## Ni [Fm-3m]
TPSS results
total magnetic moment per atom: 0.65 Bohr magnetons per atom
experiment: saturation moment per atom = 0.6 μB (bulk)

## Co<sub>2</sub>PdSi<sub>2</sub> [P4/mbm]
MACE-MPA-0 (machine-learned potential) results
remark: without LO-TO splitting
highest Γ-point phonon frequency: 353 cm^-1

## CGe [P3m1], biaxially strained by -1% in the (0001) plane
r2SCAN+rVV10 results
out-of-plane strain ε<sub>⊥</sub> for the (0001) orientation: 0.220 %

## NbPd<sub>4</sub>Pt<sub>2</sub>Zr [P4/mmm]
DFT (r2SCAN) results
computed band gap E<sub>g</sub>: 0.00 eV

## Ga<sub>3</sub>InLa<sub>4</sub>Zn<sub>4</sub> [Pm]
PET-OMat-S (machine-learned potential) results
formation energy from the elements: -0.53 eV atom⁻¹

## Pd<sub>4</sub>PtSe [C2/m]
PBEsol+DMFT results
largest long-lived d-shell local moment in the paramagnetic state: 0.043 μB
maximum equal-time d-shell moment: 0.724 μB
quasiparticle mass renormalization: 1.061

## FeLa<sub>2</sub>LiO<sub>6</sub> [R-3], biaxially strained by -2% in the (11-20) plane
DFT (r2SCAN) results
remark: not the ground state
total magnetic moment per atom: 0.30 Bohr magnetons per atom

## ordered GaTe<sub>0.5</sub>S<sub>0.5</sub> [P3m1], ordered P3m1 structure with 33% unlike-atom pairs
HSE06+D3 results
cell volume per atom: 26.3 Å³/atom

## O<sub>4</sub>SeTe [Ima2], biaxially strained by -3% in the (100) plane
DFT (PBEsol) results
cell volume per atom: 14.5 Å³/atom
experiment: unstrained O4SeTe (P1): volume = 15.14 Å³/atom (diffraction)

## α-cristobalite O<sub>2</sub>Si [P4<sub>1</sub>2<sub>1</sub>2], applied [001]–[110] shear of +3%
hybrid DFT (HSE06) results
mean nearest-neighbor separation: 1.607 Å
minimum distance from Si to its nearest neighbors: 1.605 Å
maximum first-shell bond length around silicon: 1.614 Å

## F<sub>5</sub>Mo [C2/m]
HSE06+D3(BJ) results
computed band gap E<sub>g</sub>: 2.04 eV

## B<sub>4</sub>CoFe<sub>7</sub> [Amm2], at 12 GPa
DFT (r2SCAN) results
computed band gap E<sub>g</sub>: 0.00 eV